Simulation summary

When HfSn$_{2}$S$_{2}$Te$_{3}$Se in Cm is calculated with rev-vdW-DF2, the cell volume per atom is 28.7 Å³ per atom.

When MoWPt$_{4}$Ni$_{3}$ in Cm is calculated with r2SCAN, the cell volume per atom is 13.7 Å³ per atom.

We ran r2SCAN on HfZr$_{4}$In in P2/m and found that its cell volume per atom is 22.6 Å³ per atom.

When ordered Ba$_{0.25}$Sr$_{0.75}$O$_{2}$ in Immm is calculated with r2SCAN, the cell volume per atom is 14.6 Å³ per atom.

When Ti$_{2}$ZnAl$_{3}$ in P2/m is calculated with HSE12s, the cell volume per atom is 15.6 Å³ per atom.

We ran r2SCAN on Cd$_{2}$Zn$_{3}$Se$_{2}$Te$_{3}$ in Cm and found that its cell volume per atom is 28.7 Å³ per atom.

When ordered BiSe$_{0.75}$S$_{1.25}$ in Cm is calculated with r²SCAN+D3(BJ), the cell volume per atom is 25.5 Å³ per atom.

We ran PET-OMat-S (machine-learned potential) on BaLaNiRuO$_{6}$ in I$\bar{4}$ and found that its cell volume per atom is 12.9 Å³ per atom.

We ran r2SCAN on ordered Hf$_{1.5}$Zr$_{0.5}$Al in P$\bar{3}$m1 and found that its cell volume per atom is 19.9 Å³ per atom.

Experiment gives InAg2Ce (Fm-3m) a volume of 22.45 Å³/atom (diffraction). When Heusler InAg2Ce is calculated with PET-OMat-S (machine-learned potential), the cell volume per atom is 22.7 Å³ per atom.

When PtPd3Te8 in P-3m1 is calculated with r2SCAN, the cell volume per atom is 25.2 Å³ per atom.

We ran rVV10 on AgBrCl in P21/m and found that its cell volume per atom is 26.3 Å³ per atom.

When ZrGeSi$_{2}$O$_{8}$ in Pm is calculated with PBEsol, the cell volume per atom is 9.4 Å³ per atom.

When Li$_{3}$Hg$_{2}$In$_{3}$Se$_{8}$ in P$\bar{4}$ is calculated with r2SCAN, the cell volume per atom is 27.1 Å³ per atom.

When Pt$_{2}$AgGe in C2/m is calculated with r²SCAN+D3(BJ), the cell volume per atom is 15.7 Å³ per atom.

When PbHgS$_{2}$ in P3m1 is calculated with PET-MAD-S 1.6 (machine-learned potential), the cell volume per atom is 26.9 Å³ per atom.